double perovskite lanthanum zinc titanate, (010) face, film 8.4 angstroms in thickness / DFT-HSE06 / ionization potential: 6.67 eV
La2AgP2O (C2/m), (110) surface, 4.0 Å film / DFT-r2SCAN / ionization potential: 2.91 eV
ZrTeS₄ (C2/m), 2D sheet, 2L / MS-B86bl / ionization potential: 5.85 eV
In4Ga2Te3Se3 (Cm), sheet, 1 layer / HSE06+D3 (remark: doubtful) / ionization potential: 5.77 eV
PdTl₂F₆ (P3̄m1), (101̄0) face, film 10.2 angstroms in thickness / DFT-r2SCAN / ionization potential: 7.03 eV
CsYSnCl₆ (P312), (112̄0) face, film 10.8 angstroms in thickness / DFT (LDA) / ionization potential: 6.66 eV
NaPdO₆I (P312), (112̄0) face, film 5.1 angstroms in thickness / DFT-PBEsol / ionization potential: 7.04 eV
strontium peroxide (Cmcm), (100) face, film 7.7 angstroms in thickness / HSE12 / ionization potential: 5.41 eV
Hf₂ZrSn₂S₁₀ (Cm), 2D sheet, 1-layer / DFT (LDA) / ionization potential: 6.73 eV
Sc4GeTe4 (C2/m), (110) surface, 15.1 Å film / DFT-HSE06 / ionization potential: 4.70 eV
CaCdI₄ (C2/m), 2D sheet, 2L / HSE06+D3 / ionization potential: 7.23 eV
δ-gallium(II) selenide, 2D sheet, 3L / rev-vdW-DF2 / ionization potential: 5.50 eV [observed: GaSe (P-6m2): ionisation energy 5.4 eV (ultraviolet photoemission in ultrahigh vacuum)]